Calculated properties

r²SCAN gives Cu9Al7Te16 in P-4 an E<sub>form</sub> of -0.38 eV/atom.
r²SCAN predicts that the (100) surface of Mg<sub>23</sub>SnN<sub>16</sub> in P1, no. 1 has a surface energy per unit area of 1.27 J/m2.
r2SCAN+rVV10 predicts that TaOI<sub>2</sub> in C2/m, no. 12 has a V/N of 26.9 Å3/atom. In the lab, it shows a volume of 26.61 Å³/atom (293 K, diffraction).
HSE gives Mg3B2N4 in Ccce an E<sub>form</sub> of -0.97 eV/atom.
r²SCAN predicts that the (0001) surface of Ir<sub>9</sub>HgSn<sub>8</sub>Bi<sub>2</sub> in P-3m1, no. 164 has a workfunction of 4.39 eV.
r²SCAN gives the (101) surface of Ta4NbRe5 in Pm a surface energy per unit area of 3.18 J/m2.
r²SCAN predicts that CaMg<sub>5</sub>N<sub>4</sub> in P6<sub>3</sub>/mmc, no. 194 has an E<sub>form</sub> of -0.81 eV/atom.
HSE gives Ca<sub>9</sub>Sc<sub>2</sub>O<sub>12</sub> in C2/m, no. 12 an E<sub>form</sub> of -3.07 eV/atom.
r²SCAN predicts that RbLa<sub>4</sub>As<sub>2</sub>Te<sub>3</sub> in P6<sub>3</sub>/mmc, no. 194 has a magnetic moment of 0.00 μB per atom.
an optimally tuned hybrid (PBE-based, with a spin-orbit correction) gives Tl<sub>2</sub>CuVSe<sub>4</sub> in C2, no. 5 a theoretical lowest direct band gap minus fundamental band gap from the optimally tuned hybrid of 0.43 eV.
r2SCAN+rVV10 predicts that Zr<sub>6</sub>TlB<sub>10</sub>Bi in P3m1, no. 156 has a ρ of 7.67 g/cc, an energy relative to competing phases of 54 meV atom⁻¹, an atomisation energy per atom of 6.67 eV/atom and a Fermi-level density of states of 0.11 per eV per atom.
r²SCAN predicts that the (11-1) surface of Ta3GaGe5 in C2 has a surface energy per unit area of 1.57 J/m2.